First-principles data

## Pd2NiGa [P4/mmm, No. 123]
DFT-PBEsol results
net magnetic moment μ: 0.14 μB per atom

## tetragonal perovskite SrRuO3 [I4/mcm, No. 140], +1% equibiaxial strain in (110), other strain components zero
DFT-HSE06 results
net magnetic moment μ: 0.40 μB per atom
experiment: unstrained SrRuO3 (orthorhombic perovskite, Pnma): saturation moment per atom 0.32 μB (single crystal, magnetization)

## CaCrMnP2 [I-4m2, No. 119], +3% equibiaxial strain in (100), other strain components zero
vdW-DF2 results
net magnetic moment μ: 0.64 μB per atom

## VS2 [R3m, No. 160], uniaxial strain ε = -1.2% along [1-100]
DFT (LDA) results
net magnetic moment μ: 0.00 μB per atom

## Y6Co4NiPd [I4/mmm], +2.4% uniaxial strain along [100], other dimensions held
r2SCAN+rVV10 results
net magnetic moment μ: 0.19 μB per atom

## Cr2RhAu5 [I4/mmm, No. 139]
WC results
net magnetic moment μ: 1.01 μB per atom

## CrSbF6 [R-3], +1.5% shear strain between [1-100] and [0001]
DFT-PBEsol results
net magnetic moment μ: 0.38 μB per atom

## gamma′-Co4N, +2.4% isotropic strain within the (001) plane
DFT-r2SCAN results
net magnetic moment μ: 1.36 μB per atom

## VFe3 [Pm-3m, No. 221], uniaxial strain ε = -0.5% along [111]
SCAN results
remark: doubtful
net magnetic moment μ: 1.19 μB per atom

## Rh2NiCu4 [I4/mmm], on the lattice of Rh2NiZn4
DFT-r2SCAN results
net magnetic moment μ: 0.28 μB per atom

## MnRu2Sn [P4/mmm, No. 123]
DFT-r2SCAN results
net magnetic moment μ: 0.84 μB per atom

## Ba2FeCd [R3m, No. 160]
DFT-PBEsol results
net magnetic moment μ: 0.00 μB per atom